First-principles data

## ordered HgMn3S3.5Se0.5 (space group P3m1, #156)
MACE-MPA-0 (machine-learned potential) results
remark: not the ground state
elastic stiffness c44: 11.17 GPa
Voigt-Reuss-Hill Poisson ratio ν_VRH: 0.367
longitudinal wave speed cL in a polycrystal: 3.606 km/s
transverse elastic wave velocity in the polycrystal: 1.653 km/s
Debye temperature derived from elastic moduli: 191.3 K

## ordered Cu2CdSn0.5Si0.5SSe3 (space group Cm, #8)
DFT (PBEsol) results
remark: doubtful: the gap is so narrow that the bands may be crossed or inverted
computed smallest valence-to-conduction band gap at the same k-point: 0.048 eV

## TlRbLi2TeSe (space group Pm)
DFT (PBEsol) results
hole effective mass (harmonic mean over directions): 0.564 m₀

## Li5AgS4 (space group C2/m, #12)
r2SCAN meta-GGA results
formation enthalpy: -1.06 eV atom⁻¹

## Ti3NbSi2 (space group Cmmm, #65)
r2SCAN meta-GGA results
atomic volume: 15.7 Å3/atom

## CaPd5AlGa (space group Cmmm, #65)
MS2 results
remark: doubtful: it includes the strain energy of another functional's geometry
relative energy vs. I4mm ordering: 0.252 meV/atom

## cubic CaSiO3 perovskite, (001)-plane biaxial strain: -2.25%, cell clamped out of plane
SevenNet-0 (machine-learned potential) results
energy relative to the unstrained structure: 12.38 meV/atom
average of the two in-plane principal stresses (tension taken as positive): -9.727 GPa

## Y8Pd (space group P-62m, #189), biaxial ε∥ = -0.8%, (0001) plane
r2SCAN meta-GGA results
atomic volume: 30.2 Å3/atom

## Sn2HfGe3Se12 (space group P1, #1)
MACE-MPA-0 (machine-learned potential) results
formation enthalpy: -0.37 eV atom⁻¹

## Ni2AgAl3 (space group P3m1, #156)
MACE-MPA-0 (machine-learned potential) results
formation enthalpy: -0.19 eV atom⁻¹

## PtAl (space group R-3m, #166)
DFT (PBEsol) results
computed band-gap energy: 0.00 eV
measured: PtAl (P213): band gap 0 eV (a metal, no gap)

## Ta6HfRu (space group I4/mmm, #139)
PET-MAD-S 1.6 (machine-learned potential) results
elastic stiffness c44: 67.87 GPa
Voigt-Reuss-Hill Poisson ratio ν_VRH: 0.336
longitudinal wave speed cL in a polycrystal: 3.895 km/s
transverse elastic wave velocity in the polycrystal: 1.937 km/s
Debye temperature derived from elastic moduli: 248.3 K

## Co2IrNi (space group P4/mmm, #123)
SOGGA11 results
net magnetization: 1.11 μB/atom

## C2H6Cl5SeTa (space group Cmc2_1, #36)
r²SCAN+D3(BJ) results
remark: doubtful
average electron effective mass: 4.93 m₀

## In4BiAs2Sb (space group C222, #21), C222 ordered phase
PBE0 results
remark: doubtful: the k-mesh, or the interpolation on it, may be too coarse
computed band-gap energy: 0.59 eV

## MgSiBi2 (space group P4/mmm, #123)
HSE06 hybrid DFT results
N(E) within ~0.2 eV of EF: 0.426 states/eV per atom
⟨vF⟩: 10.56 10⁵ m/s

## scheelite-type CaMoO4 (space group I41/a), -1% biaxial strain in the (001) plane
DFT (PBEsol) results
softest optical mode frequency at q = 0 (negative if unstable): 97.15 1/cm
ε∞ (isotropic average): 4.114
long-wavelength index of refraction (isotropic average): 2.028
Δn (ne − no): 0.018
measured: unstrained CaMoO4 (I41/a): refractive index 1.97; unstrained CaMoO4 (powellite, I41/a): size of the birefringence 0.011 (at 589 nm)

## Zr4Mn2Ir4NiPtAl4 (space group I-42m, #121)
DFT (PBEsol) results
computed band-gap energy: 0.00 eV

## ScNbO4 (space group Cmmm, #65), +1.6% strain along [100], no Poisson relaxation
DSH results
computed band-gap energy: 4.23 eV
measured: unstrained ScNbO4 (monoclinic wolframite-type, P2/c): band gap 4.8 eV (powder, UV-vis diffuse reflectance)

## NaAlSSe (space group R3m)
SevenNet-0 (machine-learned potential) results
formation enthalpy: -1.08 eV atom⁻¹

## Cs2GeClBr3 (space group Immm, #71)
DFT (PBEsol) results
hole effective mass (harmonic mean over directions): 0.171 m₀
shear modulus (VRH average): 7.71 GPa
Hill Young's modulus EH: 20.31 GPa
Voigt-Reuss-Hill Poisson ratio ν_VRH: 0.317
longitudinal wave speed cL in a polycrystal: 2.672 km/s

## In3As2Sb (space group P-3m1, #164), [0001] axis strained uniaxially by -1.2%
r2SCAN meta-GGA results
computed band-gap energy: 0.00 eV

## C10H6As4Te4 (space group Fmmm, #69)
rVV10 results
remark: without LO-TO splitting
highest Γ-point phonon frequency: 3067 1/cm

## ordered Cd0.25Hg0.75S (space group P-43m, #215), (110)-plane biaxial strain: +3%, cell clamped out of plane
TM results
energy relative to the unstrained structure: 16.57 meV/atom
average of the two in-plane principal stresses (tension taken as positive): 3.354 GPa